Simulation summary

PdPt3Ga in Cmcm by r2SCAN => plasma frequency 3.97 eV, rms Fermi velocity 3.52 ×10⁵ m/s, resistivity times mean free path 13.1 ×10⁻¹⁶ Ω m², lowest plasma frequency 3.32 eV, highest plasma frequency 4.41 eV, resistivity times mean free path along best axis 11.1 ×10⁻¹⁶ Ω m²
Sc12IrIn3 in P4/mmm, tetragonal by r2SCAN => net spin moment (with spin-orbit coupling) 3.81 μB per formula unit
FeCo5Pt6 in Immm, orthorhombic by r2SCAN => site moments (Fe) 3.37 μB
Sb2SeS2 in Pnma, orthorhombic by HSE06 => theoretical band gap 0.7 eV; vs measured: Sb2SeS2 (alloy, Pnma): band gap 1.42 eV (film, optical transmission)
Gd2W3O12 in Pbcn, orthorhombic by r2SCAN => electrons per atom (filled shells, Gd 5d) 1.0, band centre from the valence band top (filled shells, Gd 5d) -2.39 eV, electrons per atom (filled shells, Gd 4f) 7.1, band centre from the valence band top (filled shells, Gd 4f) -1.55 eV, electrons per atom (filled shells, W 5d) 3.1, band centre from the valence band top (filled shells, W 5d) -3.18 eV
WNi8Pt3 in Pm, monoclinic by r2SCAN => magnetisation 0.45 T, spin polarisation at Fermi level -49 %
LaCo4Ga8 in I4/mmm, tetragonal by r2SCAN => theoretical band gap 0.0 eV
LaSBr in P21/c, monoclinic by HSE06 => theoretical band gap 3.6 eV
AcAlRuO6 in P-31c, trigonal by HSE06 => theoretical least direct gap 1.53 eV
LaPdGa4 in Cmcm, orthorhombic by r2SCAN => nearest neighbours (Pd–Ga) 2.44 Å, nearest neighbours (Ga–Ga) 2.61 Å, nearest neighbours (La–Ga) 2.96 Å
(ClO2)GeF5 in C2221, orthorhombic by r²SCAN+rVV10 => mean Bader basin volume (Ge) 5.5 Å³, mean Bader basin volume (Cl) 11.0 Å³, mean Bader basin volume (O) 14.8 Å³, mean Bader basin volume (F) 14.0 Å³
Ni2CoCl6 in C2/m, monoclinic by r²SCAN+U+rVV10 => hole density of states mass 5.4 m_e, effective density of valence states at 300 K 3.2e+20 per cm³, distance to the next valence band of its spin 0.01 eV
U2Co6Al19 in C2/m by r2SCAN => magnetic moment 0.0 μB per atom
KNpSnCl6 in P-31c, trigonal by r²SCAN+U => band centre from the valence band top (filled shells, Sn 5s) -5.03 eV, electrons per atom (filled shells, Sn 5p) 1.2, electrons per atom (filled shells, Cl 3p) 5.5, band centre from the valence band top (filled shells, Cl 3p) -3.16 eV
Sc3Pd4Ga2 in C2/m, monoclinic by r2SCAN => unscreened plasma energy of free electrons 3.39 eV, least unscreened plasma energy over polarisations 2.49 eV, lowest plasmon 12.56 eV, plasmonic quality −ε1/ε2 at 633 nm 0.30, sunlight absorbed by an opaque piece 43 %, daylight through a 10 nm film 40 %
Ba3ScIn4 in P4/mmm, tetragonal by r2SCAN => formation energy -0.5 eV per atom